{"compound": "tetragonal BaFe2S4", "space_group": "I4/m", "method": "PET-OMat-S (machine-learned potential)", "volume [Å³ per atom]": 21.8}
{"compound": "Ru2Ni", "space_group": "P-3m1", "method": "RPBE", "density of states within about 0.4 eV of the Fermi level [states/eV per atom]": 1.305}
{"compound": "Ba2LaNbO6", "space_group": "C2/m", "system": "(010) surface, 9.1 Å film", "method": "PBEsol", "surface energy [J/m²]": 1.14}
{"compound": "zinc-blende GaSb", "space_group": "F-43m", "system": "(110) surface, 10.8 Å film", "method": "LAK", "ionization potential [eV]": 4.63, "expt.": "ionisation energy = 4.91 eV ((110) face)"}